r2SCAN+rVV10 run on Al₂NP (Pmn2₁), neutral hydrogen at an interstitial site, 32-site supercell (remark: doubtful: the moment doesn't fit the electron count, so bands are partly filled on this k-mesh) finished: computed widest gap near the Fermi level = 0.527 eV, computed gap between filled and empty levels = 0.000 eV
HSE06 run on Cd₂HgAsI₃ (Pm), substitutional indium on the cadmium site (site 2 of 2), 1 of 8 replaced finished: computed widest gap near the Fermi level = 1.279 eV, computed gap between filled and empty levels = 0.000 eV
r2SCANh run on BaAgCrTe₃ (P2₁/m), substitutional sodium on the barium site, 1 of 4 replaced (remark: doubtful: the moment doesn't fit the electron count, so bands are partly filled on this k-mesh) finished: computed widest gap near the Fermi level = 0.250 eV, computed gap between filled and empty levels = 0.000 eV, net spin moment of the cell = 11.5 μB, largest spin moment on one atom = 3.505 μB
HISS run on HFeO₂ (P1), neutral vacancy on the oxygen sublattice (site 3 of 4), 32-site supercell finished: computed widest gap near the Fermi level = 4.383 eV, computed gap between filled and empty levels = 4.383 eV, net spin moment of the cell = 0.000 μB, largest spin moment on one atom = 4.197 μB
PBE0-1/3 run on Hg₃Se₂Te (Pmm2), neutral vacancy on the selenium sublattice (site 2 of 3), 24-site supercell finished: computed widest gap near the Fermi level = 1.385 eV, computed gap between filled and empty levels = 1.385 eV
PBEsol run on Tl2PbHfS4 (C2/c), neutral Hf interstitial, 32-atom cell finished: computed widest gap near the Fermi level = 0.395 eV, computed gap between filled and empty levels = 0.000 eV
vdW-DF-C09 run on ordered Ga₀.₄Al₀.₆N (R3m) finished: computed widest gap near the Fermi level = 3.006 eV, computed gap between filled and empty levels = 3.006 eV; vs expt.: Ga0.4Al0.6N (alloy, wurtzite, P63mc): band gap 4.72 eV (film, 295 K, optical transmission)
HSE06 run on Ti₂Pt₂GeSi (R3m), substitutional hafnium on the titanium site (site 1 of 4), 25% Hf-doped finished: computed widest gap near the Fermi level = 1.675 eV, computed gap between filled and empty levels = 1.675 eV